compound; symmetry; case; measured; method; remark; result
InCs3H6; C2/m, #12; compare: mixture; -; DFT-PBEsol; -; "volume in PBEsol 22.10 Å³ per atom; formation energy in PBEsol -0.128 eV per atom"
VMnS2; P6_3mc, #186; -; -; DFT-r2SCAN; -; volume 16.6 Å³ per atom
MnFeBO6C; P2/c, #13; transition: Néel; -; r2SCAN+U fit to orders, mean field; -; mean-field Néel temperature by the fit to orders 307 K
skutterudite Fe4CeAs12; -; no spin; -; DFT-r2SCAN; -; bulk modulus 131 GPa
IrMgSr2O6; C2/m, #12; -; -; DFT-HSE06; -; computed least direct gap 1.76 eV
holmium trihydroxide (Ho(OH)3); R3, #146; -; -; DFT-HSE06; 4f levels left out; computed band gap 5.81 eV
In2SiH2Te2; Imm2, #44; -; -; DFT-r2SCAN; -; volume 27.4 Å³ per atom
Pb3Zr5Se; P6_3/mcm, #193; -; -; DFT-r2SCAN; -; volume 22.4 Å³ per atom
K2H2S3O11; C2; -; -; r2SCAN+rVV10; -; energy of formation -1.58 eV per atom
ε-FeO(OH); Pmn21; -; -; r2SCAN+U; -; computed least direct gap 2.26 eV
trisodium heptaphosphide (Na3P7); R3c, #161; -; -; DFT-HSE06; -; computed band gap 2.45 eV
SnGeF8; Amm2, #38; -; -; r2SCAN+rVV10; -; net moment 0.00 μB per atom
Ni3P4; C2/m, #12; -; -; DFT-PBE; -; computed band gap 0.00 eV
ReGd2O5; I4/m, #87; -; ReGd2O5 (P4/n): volume = 13.13 Å³/atom (diffraction); DFT-r2SCAN; -; volume 13.6 Å³ per atom
Cs2Ag2ZrTe4; C222; -; -; DFT-PBE; -; energy of formation -0.81 eV per atom
dicalcium ferrite (Ca2Fe2O5); Ima2, #46; -; -; r2SCAN+rVV10; -; computed band gap 1.19 eV